Computed values

## Mo3SnSSe7 (space group Pm, #6)
GFN1-xTB (tight binding) results
remark: doubtful: it relaxed to a cell whose proportions differ from the given one's by over 8%
V/N: 20 Å3/atom

## AlPtTcTi (space group F-43m, #216)
vdW-DF2 results
lowest zone-center optical phonon frequency (negative if imaginary): 180.7 1/cm

## Ga2Al2BP5 (space group R3m)
PBEsol results
V/N: 19 Å3/atom

## hcp Pd (space group P6_3/mmc, #194)
AM05 results
remark: doubtful: it includes the strain energy of another functional's geometry
structural energy difference ΔE relative to the bcc phase: -22.65 meV per atom

## Ca4TeSF4 (space group Cmmm, #65), -1.2% [010] uniaxial strain
PBEsol results
V/N: 18 Å3/atom

## Ru2Ni6Si3Ge (space group Pm), -0.5% biaxial strain in the (100) plane
r2SCAN results
V/N: 12 Å3/atom

## NaLaZr2O6 (space group R3)
HSE06 results
remark: doubtful
harmonic mean of the directional hole effective masses: 3.751 mₑ

## C14H4O12 (space group P-1, #2)
evGW@r2SCAN results
calculated electronic band gap: 5.2 eV

## ThRhAs (space group P-43m)
PBEsol results
near-Fermi-level density of states (DOS, window half-width ≈ 0.4 eV): 0.929 states/eV per atom
ΔE vs. F-43m order: 563.3 meV per atom

## Pd5Ti3 (space group P4/mmm, #123)
PBEsol results
V/N: 15 Å3/atom

## Pt5S3Se6Te (space group P3m1)
LDA results
near-Fermi-level density of states (DOS, window half-width ≈ 0.4 eV): 0.297 states/eV per atom

## Ni3VSe4 (space group P-42m, #111)
HSE06 results
V/N: 19 Å3/atom

## Cr5V3 (space group P4/mmm, #123), +2% isotropic strain within the (110) plane
PBEsol results
near-Fermi-level density of states (DOS, window half-width ≈ 0.2 eV): 0.622 states/eV per atom
ΔE vs. the undeformed cell: 10.09 meV per atom
average in-plane stress (tensile positive): 6.899 GPa

## VNbSn2O8F2 (space group Cm, #8)
PBEsol results
remark: doubtful
m_e*: 2.58 mₑ

## Al2ZnTa (space group I-4m2, #119)
r2SCAN results
bulk modulus K: 138 GPa

## rutile NiF2
r2SCAN results
remark: not the ground state
V/N: 11 Å3/atom
observed: volume 11.11 Å³/atom (diffraction)